Computed values

## Ga3InP3As/Ga3InAs4 heterostructure with a cation-first interface and −1.2% strain in Ga3InAs4
DFT-PBEsol results
barrier strain magnitude: 1.69 %

## SnSe (dopant: Na, doping density: 10^20.3/cm³, growth: 700 °C at anion share 1)
HSE (33% exact exchange) defect energies in mass action results
log₁₀(p/cm⁻³): 20.30
log₁₀ of the charge carried by compensating defects in e per cm³: 18
chemical-potential supersaturation: 0.0858 eV

## OTeTh [P4/nmm]
DFT (LDA) results
magnetic moment per atom: 0.00 Bohr magnetons per atom

## InP grown in a hydrogen ambient (10^−1 bar, 600 °C, anion share 0.45) with Zn at a doping level of 10^18.45 cm⁻³ and given a post-growth anneal at 550 °C
Our DFT code (r²SCAN) results
log₁₀(p/cm⁻³): 18.37
log₁₀ of the charge carried by compensating defects in e per cm³: 14.57
chemical-potential supersaturation: -0.232 eV

## K2O3Zr [C2/m]
r²SCAN+rVV10 results
atomic volume: 15.2 Å3/atom
experiment: K2O3Zr (Pnma): volume 18.20 Å³/atom (diffraction)

## ZnBeO2 [Pna21], gap: HSE06, wavelength: 589, thickness: 500
r²SCAN with independent particles and HSE06's gap results
difference in optical absorption threshold between polarizations: 0.10 eV
α at λ = 589 nm: 0.00 per μm
ε∞ (IPA): 3.28
Abbe number: 48.2

## WS2 with 17% WSe2, doped with 10^20.49 cm⁻³ Nb, grown at 1000 °C with anion share 0.9
VASP (PBEsol with hybrid band edges) results
log₁₀(p/cm⁻³): 20.49
chemical-potential supersaturation: -0.0108 eV

## Sb in Cu at 320 °C and +1 GPa
Our DFT code (LDA) results
remark: positive pressure is hydrostatic tension
binding energy of the vacancy–solute complex: 0.589 eV
solute–vacancy exchange barrier: 0.487 eV
activation energy Ea of the impurity diffusion coefficient: 1.62 eV
log10 of the solute diffusion coefficient in cm²/s: -15.75